formula & symmetry & system & experimental value & functional & remark & result \\
\hline
Hg$_2$SSe & P3m1 & - & - & PBE & - & ΔH$_f$ -0.18 eV per atom \\
MnZnS$_2$ & Cm & +1% biaxial strain in the (001) plane & - & PBEsol & - & maximum spin magnetic moment on a single atom 4.593 μ_B \\
Mg$_3$Al$_2$N$_4$ & C2/c & -3% uniaxial strain along [001] & - & PBE & - & total energy per atom referenced to zero strain 4.528 meV atom⁻¹; uniaxial normal stress (compression negative) -3.921 GPa \\
rutile HfO$_2$ & P4$_2$/mnm & - & HfO2 (P21/c): volume 11.53 Å³/atom (diffraction) & PBEsol & - & average volume per atom 12.3 Å³/atom \\
Fe$_2$Ni & P-3m1 & +1.5% biaxial strain in the (10-10) plane, other dimensions held & - & PBE & - & density of states N(E) averaged over approximately E$_F$ ± 0.2 eV 1.216 states/eV per atom; avg. Fermi velocity v$_F$ 2.667 10⁵ m/s; spin polarisation near the Fermi level -58.92 %; maximum spin magnetic moment on a single atom 2.492 μ_B \\
Sb & Fm-3m & - & - & PBEsol & - & density of states N(E) averaged over approximately E$_F$ ± 0.2 eV 0.689 states/eV per atom; avg. Fermi velocity v$_F$ 14.00 10⁵ m/s \\
EuCo$_2$Al$_9$ & P6/mmm & +4.5% uniaxial strain along [1-100] & - & PBE & - & mean ε$_{trans}$ -1.059 % \\
GeBi2Te4 & I-4m2 & - & GeBi2Te4 (R-3m): formation enthalpy -114 kJ/mol & PBE & - & ΔH$_f$ -0.06 eV per atom \\
MgCdZnTe$_3$ & P3m1 & - & - & r2SCAN & - & incompressibility 41 GPa \\
MnFeCo3Ni3 & P-4m2 & +3.6% biaxial strain in the (001) plane & - & PBEsol & - & out-of-plane strain normal to (001) -4.305 % \\
Ga$_2$AlN$_3$ & P3m1 & +2.25% shear strain between [1-100] and [0001] & Ga2AlN3 (alloy, P63mc): band gap 4.09 eV (film, photoluminescence peak) & GLLB-SC & - & theoretical electronic band gap 3.52 eV \\
BiSe$_2$ & P6$_3$/mmc & - & - & PET-MAD-S 1.6 (machine-learned potential) & doubtful: it includes the strain energy of another functional's geometry & ΔH$_f$ -0.05 eV per atom \\
CoCl2 & - & sheet, +3.6% biaxial strain in its plane & - & HSE06 & - & maximum spin magnetic moment on a single atom 2.696 μ_B \\
ZrPtS$_4$ & C2/m & +1.6% uniaxial strain along [001], other dimensions held & - & PBE0@PBE & - & theoretical lowest direct bandgap 2.254 eV \\
Al$_4$As$_3$P & P-43m & - & - & PBE & - & ΔH$_f$ -0.52 eV per atom \\
HfTeF2 & P4/mmm & - & - & PBEsol & - & incompressibility 89 GPa \\
NaBiHf$_2$O$_6$ & P4mm & - & - & PW91 & doubtful & harmonic mean of the directional hole effective masses 1.888 m_0 \\
Zr$_2$TiSe$_6$ & - & sheet & - & BLYP & - & vacuum work function 4.95 eV \\
Pt$_5$PdGe$_2$Si & Amm2 & +1.5% uniaxial strain along [010] & - & PBEsol & - & average volume per atom 14.9 Å³/atom \\
InAlP$_2$ & P3m1 & -0.5% biaxial strain in the (0001) plane & - & PBE & - & out-of-plane strain normal to (0001) 0.252 % \\
ZrWN$_2$ & P-3m1 & - & - & PBEsol & doubtful & avg. Fermi velocity v$_F$ 3.605 10⁵ m/s \\
ScAl$_3$O$_6$ & R-3 & - & - & PBEsol & - & incompressibility 187 GPa \\
ScGe$_2$GaTe$_5$ & P3m1 & - & - & rev-vdW-DF2 & - & density of states N(E) averaged over approximately E$_F$ ± 0.2 eV 0.393 states/eV per atom \\
CaF2-type CoSi$_2$ & - & -2.25% biaxial strain in the (110) plane & unstrained CoSi2 (Fm-3m): volume 12.87 Å³/atom (diffraction) & vdW-DF2 & - & average volume per atom 13.4 Å³/atom \\
zinc-blende ZnS & F-43m & - & volume 19.09 Å³/atom (diffraction) & Stillinger-Weber (force field) & - & average volume per atom 19.7 Å³/atom \\
Y$_4$AlGaN$_6$ & Cm & on the lattice of In4AlGaN6 & - & r2SCAN & - & mean nearest-neighbour (NN) spacing 2.010 Å; average nearest-neighbor distance at the 4-coordinate Y site 2.231 Å \\
Na$_2$Mn$_3$VO$_8$ & R-3m & at 4 GPa & - & PBEsol & - & net spin moment 0.68 Bohr magnetons per atom \\
wolframite-type WMnO4 & - & AFM, alternating (001) planes & - & PBE+U & - & theoretical electronic band gap 2.42 eV \\
MnO$_2$ & P4$_2$nm & -2% biaxial strain in the (001) plane & - & PBE & - & net spin moment 0.00 Bohr magnetons per atom \\
ScSb3Se3Te3 & R3m & - & - & PBE+D3(BJ) & - & theoretical density 6.113 g/cm³; mean nearest-neighbour (NN) spacing 2.872 Å; a 4.086 Å; unit-cell parameter c 58.06 Å; average nearest-neighbor distance at the 6-coordinate Sc site 2.764 Å \\
NaLi$_2$FeO$_3$ & P4$_2$/mnm & - & - & PBE+U & - & maximum spin magnetic moment on a single atom 3.010 μ_B \\
GeSSe & - & sheet, -0.8% biaxial strain in its plane & - & PBEsol & doubtful & vacuum work function 5.43 eV \\